Simulation summary

Task: estimate the r²SCAN result for Au₃CoZr₂ in P4mm, no. 99 (at the lattice parameters of Zr₂PdAu₃).
Answer: mean distance to the nearest neighbour 2.804 Å and mean distance from the Co site to its 10 nearest neighbours 2.855 Å

Q: What does HSE06 give for Y2TiIrSi2 in P-4m2 (on the lattice of Y2TiCoSi2)?
A: The density of states within about 0.2 eV of the Fermi level is 0.688 states/eV per atom.

Task: estimate the PET-OMat-S (machine-learned potential) result for Bi₄Zn₂Sr₂CaBa in Cm, no. 8 (+3% biaxial strain parallel to (001)).
Answer: volume 35.7 Å³/atom

Task: estimate the MACE-MPA-0 (machine-learned potential) result for In₂SrBaP₂ in P-3m1, no. 164.
Answer: lowest optical phonon at the zone centre (negative if imaginary) 48.00 cm⁻¹

Q: What does r²SCAN give for LaTaO4 in Cmc21 (-1.5% uniaxial strain along [100])?
A: The lattice constant a is 3.896 Å, the lattice constant b is 14.75 Å, the lattice constant c is 5.699 Å, the density is 7.783 g/cm³, the mean distance to the nearest neighbour is 2.021 Å and the shortest distance from Ta to its first shell of neighbours is 1.898 Å.
In experiments on LaTaO4 (Cmc21), a = 3.948, b = 14.688, c = 5.679 Å (diffraction, on the paper's own axes).

Q: What does r²SCAN give for Cd₃Mg₂S₄Se in I-4m2, no. 119?
A: The volume is 25.0 Å³/atom.

Task: estimate the PET-OMat-S+D3(BJ) (machine-learned potential) result for BiBa₄I₅ in Immm, no. 71 (+3.38% shear, axes [010] and [001]).
Answer: energy relative to the unstrained cell 0.693 meV/atom and shear stress 0.129 GPa

Q: What does PBEsol give for Zn₃NiMn₂ in P4/mmm, no. 123?
A: The density of states within about 0.2 eV of the Fermi level is 0.655 states/eV per atom, the spin polarisation near the Fermi level is -43.93 %, the largest spin moment on one atom is 2.814 μB, the magnetocrystalline anisotropy (positive for an easy axis) is 0.089 meV/atom, the magnetocrystalline anisotropy per volume (positive for an easy axis) is 1.148 MJ/m³ and the orbital moment of the most magnetic element is 0.013 μB.

Task: estimate the vdW-DF3-opt1 result for pyrite-type SiO₂ in Pa-3, no. 205.
Answer: bulk modulus 325 GPa
As measured, SiO2 (amorphous, fused silica) has a bulk modulus of 37 GPa (298 K, adiabatic).

Q: What does HSE06 give for RhSrNaF₆ in P312, no. 149 (+0.8% biaxial strain parallel to (0001))?
A: The volume is 15.4 Å³/atom.

Task: estimate the PBEsol result for cubic OsK₂Br₆ ([111] axis strained uniaxially by +1%).
Answer: density of states within about 0.2 eV of the Fermi level 0.531 states/eV per atom, spin polarisation near the Fermi level -96.26 %, largest spin moment on one atom 1.286 μB, energy relative to the unstrained cell 0.140 meV/atom and uniaxial stress, positive in tension 0.229 GPa

Q: What does GFN1-xTB (tight binding) give for SnSi₂ in I4/mmm, no. 139?
A: The energy relative to the C2/m structure is 259.1 meV/atom.

Q: What does PBE0-1/3 give for thortveitite-type In₂Ge₂O₇ in C2/m, no. 12?
A: The computed smallest direct gap is 5.473 eV.
When it is measured, the band gap is 4.43 eV.

Q: What does HSE06 give for Zn₄SSe₃ in Pc, no. 7?
A: The computed band gap is 2.54 eV.

Q: What does r²SCAN give for Sc4In2GaN7 in I4mm?
A: The hole mass (harmonic mean over directions) is 0.761 m_e.

Q: What does HISS give for Ni₄ZrHf₂Sb₄ in I-42m, no. 121?
A: The computed band gap is 0.90 eV.

Task: estimate the AM05 result for Al₈Cu₃Ti in C222, no. 21 (pressurized to 12 GPa).
Answer: density of states within about 0.4 eV of the Fermi level 0.380 states/eV per atom

Task: estimate the r²SCAN-L result for CsTlTaCl6 in P3m1.
Answer: volume 28.3 Å³/atom

Task: estimate the r²SCAN result for YS in P6₃/mmc, no. 194 (optimized from the NiAs prototype).
Answer: volume 21.6 Å³/atom
In experiments on YS (Fm-3m), the volume is 20.65 Å³/atom (diffraction).

Q: What does PBEsol give for W₂ZrHfC₄ in P2/m, no. 10?
A: The bulk modulus is 317 GPa.

Q: What does MS2 give for Cu₃Fe₂Ge in P6₃/mmc, no. 194?
A: The volume is 12.2 Å³/atom.

Task: estimate the PBEsol result for AgPt₆Zr in Cmmm, no. 65 (P4/mmm site ordering).
Answer: density of states within about 0.4 eV of the Fermi level 0.777 states/eV per atom

Task: estimate the PBEsol result for Zn₅CdSSe₅ in P3m1, no. 156.
Answer: formation energy -0.66 eV/atom

Q: What does WC give for AlZnCo₂Ir₂Ti₂ in P-4m2, no. 115?
A: The density of states within about 0.2 eV of the Fermi level is 0.396 states/eV per atom, the spin polarisation near the Fermi level is 79.73 % and the largest spin moment on one atom is 0.595 μB.

Task: estimate the SG4 result for CdZnFr₂As₂ in P-6m2, no. 187 (+0.5% biaxial strain parallel to (0001)).
Answer: volume 33.2 Å³/atom

Q: What does AM05 give for IrRuNb₂O₈ in Imm2, no. 44?
A: The magnetic moment is 0.07 μB/atom.

Task: estimate the PBE0 result for Ag3P11 in Cm (-4.5% biaxial strain in the (001) plane).
Answer: computed smallest direct gap 2.432 eV

Task: estimate the PBEsol result for Ni₂Si in Fm-3m, no. 225.
Answer: formation energy -0.41 eV/atom
When Ni2Si (Pnma) is measured, the formation enthalpy is -33.6 kcal/mol (298 K).

Task: estimate the HSE06 result for SnSc₃O₂ in P6₃/mmc, no. 194.
Answer: computed band gap 0.00 eV

Q: What does r²SCAN give for IrCr2AsO8 in Cmmm (remark: doubtful)?
A: The density of states within about 0.4 eV of the Fermi level is 0.207 states/eV per atom, the spin polarisation near the Fermi level is 87.55 % and the largest spin moment on one atom is 2.619 μB.

Q: What does SevenNet-0 (machine-learned potential) give for Cu₂SrO₄ in I4₁/a, no. 88 (remark: without LO-TO splitting)?
A: The highest zone-center phonon is 586 cm-1.

Task: estimate the rVV10 result for SbSe2 in C2/m (+1% biaxial strain in the (001) plane).
Answer: computed smallest direct gap 0.548 eV